In experiments on unstrained PdZn (P4/mmm), a = 2.899, c = 3.346 Å (diffraction). Within DFT-PBEsol, L10 PdZn (+1.6% uniaxial strain along [001]) is found to have an a of 2.833 Å, a c of 3.426 Å, a crystal density of 10.37 g/cm^3, an avg. NN distance rNN of 2.636 Å, a minimum first-shell distance around Pd of 2.636 Å and a longest Pd bond length in the first coordination shell of 2.833 Å.
AlB3N2P2 (space group P3m1) was studied in rev-vdW-DF2, where its a equals 3.060 Å, its c equals 13.41 Å, its crystal density equals 2.280 g/cm^3 and its avg. NN distance rNN equals 1.767 Å.
As measured, CsPbBr3 (orthorhombic, Pnma) has a density of 4.86 g/cm³. CsPbBr3 (space group I4/mcm) was studied in DFT-PBE, where its a equals 8.325 Å, its c equals 12.15 Å, its crystal density equals 4.574 g/cm^3 and its avg. NN distance rNN equals 3.178 Å.
ordered CdS0.5Se0.5 (space group Pmc21) was studied in DFT-PBEsol, where its a equals 4.216 Å, its lattice parameter b equals 7.306 Å, its c equals 6.876 Å, its crystal density equals 5.266 g/cm^3 and its avg. NN distance rNN equals 2.555 Å.
In experiments on unstrained Bi2Se3 (Bi2Te3 type, R-3m), a = 4.15, c = 28.65 Å. In experiments on unstrained Bi2Se3 (hexagonal, R-3m), the density is 7.5 g/cm³ (298 K). Within PBE+D3(BJ), paraguanajuatite (Bi2Se3) (+3% biaxial strain in the (0001) plane) is found to have an a of 4.269 Å, a c of 27.46 Å, a crystal density of 7.525 g/cm^3, an avg. NN distance rNN of 2.931 Å, a minimum first-shell distance around Bi of 2.890 Å and a longest Bi bond length in the first coordination shell of 3.093 Å.
Ag4Cu3Al (space group Pmm2) (+1% biaxial strain in the (100) plane) was studied in DFT-r2SCAN, where its a equals 2.818 Å, its lattice parameter b equals 8.940 Å, its c equals 4.767 Å, its crystal density equals 8.976 g/cm^3, its avg. NN distance rNN equals 2.651 Å and its minimum first-shell distance around Ag equals 2.672 Å.
Ru4Ge3C (space group R3) (+1% uniaxial strain along [0001]) was studied in DFT-PBE, where its a equals 7.054 Å, its c equals 7.786 Å, its crystal density equals 9.415 g/cm^3, its avg. NN distance rNN equals 2.196 Å, its minimum first-shell distance around C equals 2.049 Å and its longest C bond length in the first coordination shell equals 2.136 Å.
ordered Ge0.75Si0.25O2 (space group P2) (+3% uniaxial strain along [100]) was studied in DFT-PBE, where its a equals 4.438 Å, its lattice parameter b equals 5.290 Å, its c equals 4.728 Å, its crystal density equals 5.595 g/cm^3, its avg. NN distance rNN equals 1.848 Å and its minimum first-shell distance around Si equals 1.804 Å.
LiCuIn2Te4 (space group I-4) (+3% biaxial strain in the (001) plane) was studied in DFT-PBEsol, where its a equals 6.441 Å, its c equals 12.15 Å, its crystal density equals 5.338 g/cm^3, its avg. NN distance rNN equals 2.660 Å, its minimum first-shell distance around Te equals 2.580 Å and its longest Te bond length in the first coordination shell equals 2.835 Å.
AlBNP (space group P-6m2) (-2.4% biaxial strain in the (0001) plane) was studied in PBE+D3(BJ), where its a equals 3.085 Å, its c equals 6.511 Å, its crystal density equals 2.561 g/cm^3, its avg. NN distance rNN equals 1.781 Å, its minimum first-shell distance around P equals 1.781 Å and its longest P bond length in the first coordination shell equals 1.781 Å.
Within DFT-PBE, Ti5Nb2N7 (space group C2/m) is found to have an a of 10.06 Å, a lattice parameter b of 3.034 Å, a c of 9.160 Å, a crystal density of 6.238 g/cm^3, an avg. NN distance rNN of 2.125 Å and an angle between the a and c axes of the conventional cell of 95.31 degrees.
TaNb4N5 (space group Amm2) was studied in DFT-PBEsol, where its a equals 2.859 Å, its lattice parameter b equals 2.933 Å, its c equals 25.39 Å, its crystal density equals 9.710 g/cm^3, its avg. NN distance rNN equals 2.212 Å and its minimum first-shell distance around Ta equals 2.200 Å.